Calculated properties

Task: estimate the r2SCAN meta-GGA result for LiMoOsGa (F4̄3m, cubic) (in the unit cell of LiMoOsAl).
Answer: density of states N(E) averaged over approximately E_F ± 0.2 eV 0.102 states/eV per atom

Task: estimate the rSCAN result for Nb₂TiMo (Fm3̄m, cubic) (in the unit cell of Nb₂WMo).
Answer: density of states N(E) averaged over approximately E_F ± 0.2 eV 1.444 states/eV per atom and avg. Fermi velocity v_F 4.513 10⁵ m/s

Q: What does PET-OMat-S (machine-learned potential) give for La2Cu2GeGa (P-6m2) (remark: without LO-TO splitting)?
A: The highest-frequency Γ mode without LO–TO splitting is 200 1/cm.

Q: What does DFT (PBEsol) give for CaSiP₂O₈ (C2/m, monoclinic)?
A: The Debye temperature from elastic constants is 687.1 K.

Task: estimate the HSE12s result for K₂NaLiSSe (Pmm2, orthorhombic) (biaxial ε_∥ = +0.5%, (100) plane).
Answer: calculated direct gap E_g,dir 3.493 eV

Task: estimate the DFT-LDA result for Hf3TiC2N2 (P4/mmm).
Answer: mean atomic volume 11.1 Å³ per atom

Experiment gives unstrained BaRuO3 (R-3m) a volume of 13.78 Å³/atom (diffraction).
Q: What does r2SCAN meta-GGA give for 9R-BaRuO₃ (-1.6% [0001] uniaxial strain)?
A: The mean atomic volume is 13.6 Å³ per atom.

Q: What does r2SCAN meta-GGA give for Ba₃CdSn₂O₈ (Pm, monoclinic)?
A: The mean atomic volume is 16.2 Å³ per atom.

When unstrained GaN (hexagonal, P63mc) is measured, the band gap is 3.44 eV (298 K).
Q: What does HSE06 hybrid DFT give for wurtzite GaN (-1.2% [11̄00] uniaxial strain)?
A: The calculated bandgap is 3.17 eV.

Q: What does HSE06 hybrid DFT give for brookite TiO₂?
A: The longest Ti bond length in the first coordination shell is 2.048 Å.

Task: estimate the HSE06 hybrid DFT result for LaGa2Si2 (P-3m1).
Answer: frequency of the lowest Γ-point optical mode (negative values denote imaginary frequencies) 89.20 1/cm

Q: What does DFT (PBEsol) give for Na₄AuHCl₂ (P2/m, monoclinic) (remark: doubtful)?
A: The m_h* (harmonic average over directions) is 0.452 m₀.

Q: What does DFT (PBEsol) give for Cr2Fe (Cmcm)?
A: The formation energy from the elements is 0.12 eV atom⁻¹.

Task: estimate the r2SCAN+D3(BJ)-ATM result for SrAlSiO₄F (C2/c, monoclinic).
Answer: low-frequency dielectric constant 8.7

Task: estimate the GW (G0W0 from PBEsol) result for YAl (Pm-3m).
Answer: density of states N(E) averaged over approximately E_F ± 0.2 eV 0.360 states/eV per atom and avg. Fermi velocity v_F 6.224 10⁵ m/s

Task: estimate the r2SCAN meta-GGA result for Rb₂K₃NaO₂Te (Pmm2, orthorhombic).
Answer: frequency of the lowest Γ-point optical mode (negative values denote imaginary frequencies) 53.64 1/cm

Q: What does r2SCAN meta-GGA give for CoPt₃Ni₄ (P4/mmm, tetragonal) (remark: without LO-TO splitting)?
A: The highest-frequency Γ mode without LO–TO splitting is 246 1/cm.

Q: What does TPSS give for CuYTe₂ (R3m, rhombohedral) (remark: doubtful: it includes the strain energy of another functional's geometry)?
A: The formation energy from the elements is -0.63 eV atom⁻¹.

Q: What does DFT (PBEsol) give for Sr₂RuCdO₆ (C2/m, monoclinic)?
A: The density of states N(E) averaged over approximately E_F ± 0.2 eV is 0.486 states/eV per atom, the spin polarisation of the electronic states near the Fermi level is 99.05 %, the G_Hill is 30.89 GPa, the aggregate Young's modulus Y (VRH) is 85.82 GPa, the largest local magnetic moment (spin contribution) is 1.073 Bohr magnetons and the polycrystalline Poisson's ratio ν (Hill average) is 0.389.

Q: What does HSE06 hybrid DFT give for Rb₂CdGeS₄ (I4̄, tetragonal) (in the unit cell of K₂CdGeS₄)?
A: The calculated direct gap E_g,dir is 3.493 eV.

Q: What does HISS+SOC give for Au3Cu5 (Cmmm) (-1.2% biaxial strain in the (001) plane)?
A: The mean atomic volume is 13.9 Å³ per atom.

Q: What does PET-OMat-S (machine-learned potential) give for NiRhF₆ (R3̄, rhombohedral) (biaxial ε_∥ = -1.2%, (0001) plane)?
A: The mean atomic volume is 12.4 Å³ per atom.

Q: What does PET-MAD-S 1.6+D3(BJ) (machine-learned potential) give for In4N3P (Pm)?
A: The formation energy from the elements is -0.10 eV atom⁻¹.

In experiments on LiO (P63/mmc), the volume is 8.37 Å³/atom (diffraction).
Task: estimate the PET-OMAD-S (machine-learned potential) result for LiO (P6̄m2, hexagonal).
Answer: mean atomic volume 8.2 Å³ per atom